Q: What does TPSS give for cubic perovskite rubidium calcium hydride ((001) biaxial strain, ε_∥ = +2.4%, ε_⊥ = 0) (remark: doubtful)?
A: The hole conductivity effective mass (directional harmonic mean) is 2.064 m₀.

Q: What does DFT (r2SCAN) give for orthorhombic Pd5In [Cmmm, #65] (shear strain of +2.4% between the [010] and [100] directions)?
A: The mean NN distance is 2.747 Å, the shortest Pd–neighbor distance in the first coordination shell is 2.735 Å and the distance from Pd to its farthest first-shell neighbor is 2.835 Å.

Q: What does DFT-PBEsol give for orthorhombic PtAu4Cu3 [Pmmm, #47]?
A: The B_0 is 183 GPa.

Task: estimate the r2SCAN+D3(BJ)-ATM result for trigonal TiZr6Bi [P3, #143].
Answer: electronic density of states near the Fermi level (within about 0.4 eV) 1.324 states/eV per atom and configurational energy (Pm-3 ordering taken as zero) -5.642 meV per atom

Q: What does hybrid DFT (HSE06) give for orthorhombic La2O2Cl5 [Cmmm, #65]?
A: The electronic density of states near the Fermi level (within about 0.2 eV) is 0.203 states/eV per atom.

Q: What does WC give for monoclinic Hf2Co3Ni4 [C2/m, #12]?
A: The electronic density of states near the Fermi level (within about 0.2 eV) is 0.959 states/eV per atom, the spin polarization near the Fermi level is -27.85 % and the maximum site-projected spin moment is 1.054 μB.

Q: What does DFT (LDA) give for tetragonal PtPdGeSi [P4mm, #99]?
A: The electronic density of states near the Fermi level (within about 0.2 eV) is 0.170 states/eV per atom, the average v_F is 8.126 10⁵ m/s, the Voigt–Reuss–Hill shear modulus is 64.60 GPa, the aggregate Young's modulus Y (VRH) is 172.3 GPa, the second-order elastic constant C11 is 199.2 GPa and the second-order elastic constant C12 is 159.2 GPa.

Q: What does DFT-PBEsol give for cubic PuSn3 [Pm-3m, #221] (remark: not the ground state)?
A: The second-order elastic constant C12 is 51.00 GPa, the second-order elastic constant C44 is 46.69 GPa, the maximum site-projected spin moment is 5.097 μB, the Voigt-Reuss-Hill Poisson ratio ν_VRH is 0.268, the polycrystalline longitudinal elastic wave velocity v_l is 3.443 km s⁻¹ and the polycrystalline shear wave velocity is 1.938 km s⁻¹.

Q: What does DD-PBE0 give for tetragonal CsNa2NbSe4 [I-42m, #121]?
A: The calculated bandgap is 3.03 eV.

Q: What does DFT-PBEsol give for tetragonal ordered Ta0.2Nb0.8W [P4/mmm, #123]?
A: The electronic density of states near the Fermi level (within about 0.2 eV) is 0.640 states/eV per atom.

Task: estimate the DFT-PBEsol result for monoclinic PtAuF4 [C2/m, #12] (remark: without LO-TO splitting).
Answer: maximum zone-center phonon frequency (no LO-TO splitting) 548 cm^-1

Task: estimate the DFT-PBEsol result for RbCrSe2 [R-3m].
Answer: net spin moment 0.75 μB per atom

Q: What does r2SCAN+D3(BJ) give for trigonal VPt2S2Se4 [P-3m1, #164] (spin polarization neglected)?
A: The volume per atom is 20.2 Å3/atom.

Q: What does rVV10 give for orthorhombic vanadium dioxide [Fmm2, #42]?
A: The volume per atom is 10.7 Å3/atom.
Experimentally, VO2 (P21/c) has a volume of 9.79 Å³/atom (diffraction).

Q: What does WC give for BAlPSb [Fmm2]?
A: The electronic density of states near the Fermi level (within about 0.4 eV) is 0.070 states/eV per atom.

Q: What does hybrid DFT (HSE06) give for monoclinic Ba5SnS6 [C2/m, #12]?
A: The lattice constant a is 7.738 Å, the unit-cell parameter b is 13.41 Å, the c-axis length is 7.733 Å, the ρ_calc is 4.381 g/cm³, the mean NN distance is 3.104 Å and the β (conventional cell) is 109.5 degrees.

Task: estimate the DFT-PBEsol result for monoclinic Ru2Ni [C2/m, #12].
Answer: volume per atom 12.5 Å3/atom

Task: estimate the rVV10 result for ZrMn6Ge6 [P6/mmm] (spins 120° order).
Answer: electronic density of states near the Fermi level (within about 0.4 eV) 1.037 states/eV per atom, maximum site-projected spin moment 1.929 μB and energy relative to the solution from a ferromagnetic initial guess 195.2 meV per Mn atom
In the lab, ZrMn6Ge6 (P6/mmm) shows an ordered moment of 2.06 μB (for Mn, 300 K, neutron powder diffraction).

Q: What does MACE-MPA-0 (machine-learned potential) give for orthorhombic Mn5Ga [Cmmm, #65] (remark: doubtful: it relaxed to a cell whose proportions differ from the given one's by over 8%)?
A: The Voigt–Reuss–Hill shear modulus is 74.07 GPa, the aggregate Young's modulus Y (VRH) is 192.4 GPa, the Voigt-Reuss-Hill Poisson ratio ν_VRH is 0.299, the polycrystalline longitudinal elastic wave velocity v_l is 5.662 km s⁻¹, the polycrystalline shear wave velocity is 3.032 km s⁻¹ and the Debye temperature from elastic wave velocities is 442.4 K.

Task: estimate the DFT (r2SCAN) result for monoclinic TaCr2MnO8 [Cm, #8].
Answer: volume per atom 11.6 Å3/atom

Q: What does HSE06+D3 give for triclinic C12H7NO3 [P-1, #2] (under 3 GPa)?
A: The volume per atom is 8.6 Å3/atom.
In experiments on C12H7NO3 (P-1) at ambient pressure, the volume is 10.20 Å³/atom (293 K, diffraction).

Q: What does HISS give for Ba2PtHgN [P4/mmm]?
A: The electronic density of states near the Fermi level (within about 0.2 eV) is 0.555 states/eV per atom.

Task: estimate the PBE0 result for HfTi3O8 [Cm].
Answer: calculated direct gap E_g,dir 4.785 eV

Task: estimate the rev-vdW-DF2 result for monoclinic PdSeBr [C2/m, #12] (constrained to the PdSBr lattice).
Answer: hole conductivity effective mass (directional harmonic mean) 1.006 m₀